Calculations on CaTa2O6 (space group C2/m) with DFT (PBEsol) (remark: without LO-TO splitting) yield a highest-frequency Γ mode without LO–TO splitting of 846 cm-1.
With r2SCAN meta-GGA, we obtain for monoclinic Sr₂AgSn (space group C2, #5) a volume of 33 A^3/atom.
With rigid-ion Morse (force field), we obtain for α-PbO2-type GeO2 (space group Pbcn) a volume of 9 A^3/atom. Measurements on GeO2 (P42/mnm) find a volume of 9.23 Å³/atom (diffraction).
With DFT-LDA, we obtain for TiAu5 (space group Cmmm) a D(E) averaged from about 0.2 eV below to about 0.2 eV above EF of 0.855 states/eV per atom, a near-EF spin polarization of 14.71 % and a maximum spin magnetic moment on a single atom of 0.250 μB.
With r2SCAN meta-GGA, we obtain for Sr3Sc2O6 (space group I4/mmm) (+2.4% biaxial strain in the (001) plane, other dimensions held) (remark: without LO-TO splitting) a highest-frequency Γ mode without LO–TO splitting of 681 cm-1.
Calculations on rhombohedral ordered Cd₀.₂Hg₀.₈Se₀.₂Te₀.₈ (space group R3m, #160) ((11-20) in-plane biaxial strain of +3%) with DFT-LDA yield a volume of 33 A^3/atom.
With DFT-LDA, we obtain for cubic Mn₃Sn (space group Pm-3m, #221) (remark: not the ground state) a D(E) averaged from about 0.2 eV below to about 0.2 eV above EF of 1.012 states/eV per atom, an average electron speed at the Fermi level of 1.695 10⁵ m/s, a near-EF spin polarization of -59.54 % and a maximum spin magnetic moment on a single atom of 3.086 μB. In experiments on Mn3Sn (P63/mmc), the ordered moment is 2.54 μB (single crystal, for Mn, single-crystal neutron diffraction at 300 K).
Calculations on tetragonal Li₂MgGeTe₄ (space group I-4, #82) with r2SCAN meta-GGA yield an a-axis lattice constant of 6.462 Å, a length of lattice vector c of 12.07 Å, a calculated density of 4.093 g/cm3, an average nearest-neighbor distance ⟨dNN⟩ of 2.670 Å, a shortest bond length from Te to its first coordination sphere of 2.600 Å and a distance from Te to its farthest first-shell neighbor of 2.848 Å.
Calculations on Na2AsH (space group I4mm) with PET-OMAD-S (machine-learned potential) yield a ΔHf of -0.3 eV per atom.
Calculations on cubic GaN (under biaxial strain of +2.4% in the (110) plane, other dimensions fixed) with PBEsol+D3(BJ) yield a minimum optical phonon frequency ω_min at the Γ point (imaginary modes negative) of 502.0 cm-1, an average high-frequency dielectric constant of 6.228 and a long-wavelength index of refraction (isotropic average) of 2.496. When unstrained GaN (zinc blende, F-43m) is measured, the electronic permittivity is 5.35 (single crystal, 300 K). When unstrained GaN (zincblende, F-43m) is measured, the refractive index is 2.5 (at 413 nm).
Calculations on K2NaIrH6 (space group Fm-3m) with DFT (PBEsol) yield a volume of 13 A^3/atom.
Calculations on Zn5Se4Te (space group R3m) with Stillinger-Weber (force field) yield a minimum optical phonon frequency ω_min at the Γ point (imaginary modes negative) of 39.83 cm-1.
Calculations on tetragonal ordered Ge₀.₅Si₀.₅C (space group P-4m2, #115) (at 5 GPa) with r2SCAN0 yield a calculated lowest direct band-gap energy E_dir of 3.606 eV.
With DFT-LDA, we obtain for AlB2-type MnB₂ a D(E) averaged from about 0.4 eV below to about 0.4 eV above EF of 0.330 states/eV per atom and a maximum spin magnetic moment on a single atom of 1.896 μB. Measurements on MnB2 (P6/mmm) find an ordered moment of 2.6 μB (powder, for Mn, neutron diffraction).
Calculations on rhombohedral Au₃NbS₃Te (space group R3m, #160) with r2SCAN meta-GGA yield an electron band mass of 0.28 m₀.
Calculations on tetragonal ordered CuIn₀.₅Ga₀.₅Se₂ (space group I-4, #82) with HSE06 hybrid DFT yield a calculated lowest direct band-gap energy E_dir of 1.097 eV.
With DFT (PBEsol), we obtain for hexagonal ZrWSi (space group P-62m, #189) (remark: doubtful) a ρ(300 K) of 126 micro-ohm cm.
With DFT-LDA, we obtain for orthorhombic MoTa₂NbC₄ (space group Pmmm, #47) a D(E) averaged from about 0.2 eV below to about 0.2 eV above EF of 0.400 states/eV per atom.
Calculations on orthorhombic La₂Cu₃Ge (space group Pmm2, #25) with DFT-LDA yield a volume of 20 A^3/atom.
With HSEsol, we obtain for cubic RuAuZnSn (space group F-43m, #216) a volume of 16 A^3/atom.
With r2SCAN meta-GGA, we obtain for V2MoPd (space group P4/mmm) a ρλ perpendicular to the c-axis of 7.567 10⁻¹⁶ Ω m² and a ρλ product along [001] of 7.842 10⁻¹⁶ Ω m².
Calculations on Ti2MoAl5 (space group Pmmm) with MACE-MPA-0 (machine-learned potential) yield a GH of 61.07 GPa, a Hill-averaged Young's modulus of 159.7 GPa, an isotropic Poisson ratio (VRH) of 0.307, a polycrystalline P-wave velocity of 7.099 km/s, a polycrystalline shear wave velocity of 3.745 km/s and a θD^el of 499.2 K.
Calculations on tetragonal TiRuCu (space group I4mm, #107) with r2SCAN meta-GGA yield a ρλ perpendicular to the c-axis of 12.97 10⁻¹⁶ Ω m² and a ρλ product along [001] of 7.713 10⁻¹⁶ Ω m².
With r2SCAN meta-GGA, we obtain for Li2In2STe3 (space group C2) (remark: without LO-TO splitting) a highest-frequency Γ mode without LO–TO splitting of 356 cm-1.
Calculations on hexagonal ZrSiO₄ (space group P6₃mc, #186) with DFT (PBEsol) yield a K0 of 107 GPa. Experimentally, ZrSiO4 (zircon, I41/amd) has a bulk modulus of 227 GPa (single crystal, linear P-V fit, static compression XRD).
Calculations on tetragonal Ni₅InP (space group P4/mmm, #123) with HSE06 hybrid DFT yield a calculated bandgap energy of 0.0 eV.
Calculations on rhombohedral GeSc₂Te₄ (space group R3m, #160) with rVV10 yield a volume of 31 A^3/atom.
Calculations on tetragonal Au₅Ag (space group P4/mmm, #123) with r2SCAN meta-GGA yield an a-axis lattice constant of 2.928 Å, a length of lattice vector c of 12.25 Å, a calculated density of 17.28 g/cm3 and an average nearest-neighbor distance ⟨dNN⟩ of 2.904 Å.
With HSE06 hybrid DFT, we obtain for Cu2CoSiS4 (space group Pc) (remark: not the ground state) a magnetic moment of 0.4 Bohr magnetons per atom.
With DFT (PBEsol), we obtain for orthorhombic YPdZn (space group Cmcm, #63) a minimum optical phonon frequency ω_min at the Γ point (imaginary modes negative) of 88.86 cm-1, an EPC constant λ of 0.323 and an electron mean free path (EMFP) at 300 K of 7.931 nm.
With r2SCAN+rVV10, we obtain for trigonal Y₂LuCd₃ (space group P-3m1, #164) a D(E) averaged from about 0.4 eV below to about 0.4 eV above EF of 0.733 states/eV per atom.
Calculations on cubic BaSrAuAg (space group F-43m, #216) with MS-PBEl yield a volume of 31 A^3/atom.